First-principles data

## rhombohedral TaNbC2 (space group R-3m), +1.2% biaxial strain in the (0001) plane
PBEsol results
V/N: 11 Å³ per atom

## trigonal YAlN2 (space group P3m1)
PBE results
effective mass of electrons: 0.30 m_e

## cubic Co (space group Fm-3m)
SevenNet-l3i5 (machine-learned potential) results
V/N: 11 Å³ per atom
measured: volume 11.13 Å³/atom (291 K, diffraction)

## hexagonal CuAl7 (space group P-6m2)
PBEsol results
DOS within ~0.2 eV of EF: 0.433 states/eV per atom

## tetragonal Li4AsH (space group I41/a)
WC results
Debye temperature from elastic constants: 338.1 K

## trigonal InGaAlP3 (space group P3m1), +3% shear strain between [0001] and [11-20]
PET-OMAD-S (machine-learned potential) results
elastic strain energy: 1.925 meV/atom
shearing stress: 0.945 GPa

## Co3ZnN (space group Pm-3m)
PBE results
calculated band-gap energy: 0.0 eV

## ScGaN2 (space group R-3m)
LDA results
remark: without LO-TO splitting
maximum zone-center phonon frequency (no LO-TO splitting): 656 cm^-1

## Zr2HF (space group P-4m2)
MACE-MPA-0 (machine-learned potential) results
remark: doubtful: it relaxed to a cell whose proportions differ from the given one's by over 8%
bulk modulus K: 122 GPa

## monoclinic PtNiGeSi (space group P21/m), +1.5% uniaxial strain along [010]
PBEsol results
DOS within ~0.2 eV of EF: 0.357 states/eV per atom
elastic strain energy: 1.212 meV/atom
uniaxial stress (+ tensile, − compressive): 1.623 GPa

## trigonal CoPdNi (space group P3m1)
EAM (force field) results
bulk modulus K: 160 GPa

## wurtzite ZnSe (space group P63mc), -2.4% biaxial strain in the (10-10) plane
r2SCAN results
calculated band-gap energy: 1.8 eV
measured: unstrained ZnSe (wurtzite, P63mc): band gap 2.8 eV (0 K, direct)

## trigonal Sn2Ge2S7Se (space group P3m1)
LDA results
remark: doubtful: it includes the strain energy of another functional's geometry
formation energy: -0.4 eV/atom

## ScTaO4 (space group P-4m2)
MACE-MPA-0 (machine-learned potential) results
remark: without LO-TO splitting
maximum zone-center phonon frequency (no LO-TO splitting): 647 cm^-1

## rhombohedral BiAlO3 (space group R3m), +0.75% uniaxial strain along [11-20]
GLLB-SC results
calculated smallest direct gap: 5.060 eV

## rhombohedral Sc2In2AlN5 (space group R3m)
PBEsol results
hole eff. mass (directional harmonic avg.): 0.563 m_e

## rhombohedral Ru2Nb3N5 (space group R-3m), at 9 GPa
PBE results
ΔV/V0: -3.234 %

## Li2HfO3 (space group C2/m), +2% biaxial strain in the (001) plane
PBE results
calculated smallest direct gap: 4.491 eV

## In5AlN6 (space group P31m)
LDA results
remark: doubtful: it includes the strain energy of another functional's geometry
formation energy: -0.5 eV/atom

## rock-salt AgCl (space group Fm-3m), +1.5% uniaxial strain along [110]
LDA results
V/N: 19 Å³ per atom
measured: unstrained AgCl (Fm-3m): volume 21.33 Å³/atom (diffraction)

## PbZrO3 (space group P4mm)
TPSS results
calculated smallest direct gap: 2.682 eV

## wurtzite CdS (space group P63mc), +2.4% uniaxial strain along [0001], other dimensions held
HSE06@PBE results
calculated smallest direct gap: 2.021 eV
measured: unstrained CdS (wurtzite, P63mc): band gap 2.42 eV (at Γ)

## trigonal Ru2PtNi (space group P3m1)
PBE results
formation energy: 0.0 eV/atom

## LiF, +0.8% uniaxial strain along [001]
PBEsol results
V/N: 8 Å³ per atom
measured: unstrained LiF (Fm-3m): volume 8.17 Å³/atom (diffraction)